- 1T-chromium ditelluride, in the NbTe2 lattice: DFT (LDA) magnetic moment per atom 0.77 μ_B/atom; vs experiment: unstrained CrTe2 (P-3m1): saturation moment per atom = 0.5667 μB
- La3LuBiSb3 (space group Amm2, No. 38), +1.5% (001) biaxial strain: PET-OMAD-S (machine-learned potential) (remark: doubtful: it relaxed to a cell whose proportions differ from the given one's by over 8%) strain energy 4.007 meV atom⁻¹, mean in-plane stress σ_∥ (positive = tensile) 1.266 GPa
- ordered Sn0.5Si0.5N (space group Ima2, No. 46), at 20 GPa: TASK calculated energy gap 0.21 eV
- TaRu3 (space group Pm-3m, No. 221): HISS C44 201.1 GPa, ν_H 0.329, longitudinal sound velocity v_l (polycrystalline) 5.917 km/s, isotropic aggregate V_S 2.984 km/s, elastic Debye temperature θ_D 411.9 K
- VAu3 (space group Pm-3m), spins up-up-down-down: DFT-r2SCAN magnetic moment per atom 0.00 μ_B/atom
- Mg2PbZnTe4 (space group Cm), on the lattice of Mg2CdZnTe4: DFT-PBEsol calculated energy gap 0.56 eV
- Pt5GaAs (space group P4/mmm, No. 123): PET-OMat-S (machine-learned potential) bulk modulus K 191 GPa
- ZrMoSi (space group I4/mmm, No. 139): PBEsol+DMFT largest lasting magnetic moment of any d shell in the paramagnetic regime 0.093 Bohr magnetons, maximum short-time (τ = 0) d-shell moment 1.724 Bohr magnetons, m*/m_band 1.056
- Sr2TaNO3 (space group Immm, No. 71), at 8 GPa: DFT-HSE06 maximum first-shell bond length around strontium 2.813 angstrom, relative volume variation -4.690 %
- C15 CaPt2 (space group Fd-3m), on the lattice of CaRh2: r2SCAN+rVV10 D(E) averaged from about 0.2 eV below to about 0.2 eV above E_F 0.671 states/eV per atom
- Co3Ni3Ge2Si2 (space group Cm, No. 8): DFT-r2SCAN unit cell dimension a 11.70 angstrom, lattice parameter b 3.796 angstrom, c 6.595 angstrom, mass per unit volume 7.602 g/cc, mean distance to the closest neighbouring atom 2.298 angstrom, β angle of the conventional unit cell 124.2 °
- InGa2TeSe2, sheet, uniaxial strain of +3% in the sheet plane, transverse to the shortest primitive vector: HSE06@PBE calculated energy gap 1.68 eV
- CdMnS2 (space group Cm), +1% biaxial strain in the (100) plane: DFT-HSE06 largest local spin magnetic moment μ_spin 4.416 Bohr magnetons
- RuZrNbN2 (space group R3m, No. 160): DFT-r2SCAN unit cell dimension a 3.134 angstrom, c 21.98 angstrom, mass per unit volume 8.345 g/cc, mean distance to the closest neighbouring atom 2.142 angstrom, smallest first-neighbour distance of ruthenium 2.020 angstrom, maximum first-shell bond length around ruthenium 2.020 angstrom
- Pb3As2O8 (space group C2/m, No. 12): DFT-HSE06 (remark: doubtful: it includes the strain energy of another functional's geometry) ΔE_f -1.32 eV per atom; vs experiment: Pb3As2O8 (P21/c): formation enthalpy = -1780.2 kJ/mol (298 K)
- In5Ga2As7 (space group R3m, No. 160): SG4 (remark: without LO-TO splitting) highest-frequency Γ mode without LO–TO splitting 252 cm-1